1. PbCdSe<sub>2</sub> (C2/m, no. 12): r2SCAN calculated widest gap near the Fermi level 0.567 eV, calculated gap between filled and empty levels 0.567 eV
2. Co<sub>3</sub>NiAl<sub>4</sub> (P4/mmm, no. 123), neutral point defect V<sub>Al</sub> (next to 8 Co), 32-atom cell: HSE06 (remark: doubtful) net spin moment of the cell 4.024 μB
3. CuHf2Bi3 (P-4m2), neutral Bi interstitial, 24-atom cell: PBEsol density of states within about 0.4 eV of the Fermi level 0.457 states/eV per atom
4. YLi$_2$RbCl$_6$ (R$\bar{3}$, No. 148), neutral missing yttrium atom (VY), 40-atom host supercell: r2SCAN net spin moment of the cell 3 μB, largest spin moment on one atom 0.418 μB
5. ZnO (R3m), (11-20) surface, 4.8 Å film: LDA calculated smallest direct gap 1.820 eV; vs lab value: bulk ZnO (wurtzite, P63mc): band gap = 3.37 eV
6. Y<sub>2</sub>PTe (R-3m, no. 166), (11-20) surface plane, 4.1 Å film: GAM (remark: doubtful) density of states within about 0.2 eV of the Fermi level 0.897 states/eV per atom
7. Fe<sub>6</sub>In<sub>2</sub>SnPb<sub>3</sub> (Imm2, no. 44): PET-OMat-S (machine-learned potential) (remark: not the ground state) bulk modulus 71 GPa
8. ZnSiO<sub>3</sub> ilmenite, point defect Cd<sub>Zn</sub>, 1 in 8: r2SCAN+D3(BJ)-ATM substitution energy 1.20 eV
9. PtNb<sub>2</sub>Te<sub>6</sub> (C2/m, no. 12), point defect Zr<sub>Nb</sub>, 1 in 10: rVV10 density of states within about 0.4 eV of the Fermi level 0.361 states/eV per atom
10. SiP2O7 (P21/c), Ga substituting for Si, 1 in 4: r2SCAN lattice constant a 4.361 Å, lattice constant b 7.228 Å, lattice constant c 6.346 Å, mean distance from the doped site to its 6 nearest neighbours 1.930 Å, change in volume per atom 3.168 %
11. LaYSc<sub>2</sub>O<sub>8</sub> (Cm, no. 8): LC-ωPBE calculated band gap 10.99 eV
12. BaAu3Si (C2/m), neutral Ba-on-Au antisite (8-fold site), 30-atom cell, from the pure elements: BEEF-vdW (remark: doubtful: it includes the strain energy of another functional's geometry) formation energy 1.54 eV
13. BSe (R-3m, no. 166), two-dimensional crystal, 2 layers: r2SCAN+D3(BJ) calculated band gap 2.67 eV
14. V<sub>3</sub>FeN (Cmcm, no. 63): PBEsol+DMFT calculated band gap 0.00 eV
15. MgZr4Rh5 (P4/mmm): SOGGA (remark: doubtful: it includes the strain energy of another functional's geometry) formation energy -0.71 eV per atom
16. ordered Ga<sub>0.25</sub>Al<sub>0.75</sub>As (P3m1, no. 156), point defect Pb<sub>Al</sub> (site 2 of 3), 1 in 12: PBEsol substitution energy 1.94 eV
17. NiC<sub>2</sub>N<sub>2</sub>SeS (Cm, no. 8): HSE06 magnetic moment 0.29 μB per atom
18. Fe<sub>4</sub>IrAl<sub>5</sub> (P4/mmm, no. 123), (1 1 0) surface plane, 4.1 Å film: HSE06 (remark: doubtful) work function 4.50 eV
19. YPd<sub>4</sub>Au<sub>3</sub> (Pmma, no. 51), point defect Fe<sub>Pd</sub> (site 1 of 2), 1 in 16: MACE-MPA-0 (machine-learned potential) substitution energy 1.14 eV
20. γ-Nb<sub>4</sub>N<sub>3</sub> (I4/mmm, no. 139), point defect Na<sub>Nb</sub> (5-fold site), 1 in 20: SevenNet-0 (machine-learned potential) substitution energy 1.35 eV
21. BaIn<sub>2</sub>O<sub>4</sub> (P2<sub>1</sub>/m, no. 11): HSE06 calculated band gap 3.74 eV; vs lab value: BaIn2O4 (monoclinic, P21/c): band gap = 2.8 eV (powder, diffuse reflectance)
22. Ba3Ir4In4 (I-42m), neutral Ir vacancy, 33-atom cell, from the pure elements: PBEsol formation energy 0.87 eV
23. Hg<sub>3</sub>STe<sub>2</sub> (I-4m2, no. 119), (1 0 0) surface plane, 8.9 Å film: PBEsol calculated band gap 0.36 eV
24. TiTaCo2Al4 (Pmm2): vdW-DF3-opt2 density of states within about 0.4 eV of the Fermi level 0.533 states/eV per atom
25. InB<sub>4</sub>Sb<sub>5</sub> (Cm, no. 8), point defect Si<sub>B</sub> (site 2 of 2), 1 in 12: PBEsol density of states within about 0.4 eV of the Fermi level 0.206 states/eV per atom
26. CaNbO3 (Pnma), (001) surface, 8.2 Å film: mBEEF work function 2.80 eV
27. Y<sub>3</sub>Ni<sub>2</sub>Si<sub>2</sub> (Immm, no. 71), (1 0 0) surface plane, 6.0 Å film: r2SCAN+rVV10 work function 3.54 eV
28. HfIrCoAl (F-43m): optB86b-vdW magnetic moment 0.25 μB per atom
29. GdSeO<sub>3</sub>Cl (Pnma, no. 62): HSE06 calculated band gap 5.88 eV
30. WNi<sub>2</sub>Ru<sub>2</sub> (C2/m, no. 12): PBEsol volume 12.7 Å³ per atom
31. 15R-SiC (R3m, no. 160), point defect Pb<sub>Si</sub> (site 5 of 5), 1 in 35: r2SCAN lattice constant a 3.096 Å, lattice constant c 37.99 Å, mean distance from the doped site to its 4 nearest neighbours 2.160 Å, change in volume per atom 1.716 %
32. ε-Ni<sub>3</sub>N, point defect P<sub>N</sub>, 1 in 6: r2SCAN lattice constant a 4.666 Å, lattice constant c 4.248 Å, mean distance from the doped site to its 6 nearest neighbours 2.099 Å, change in volume per atom 4.275 %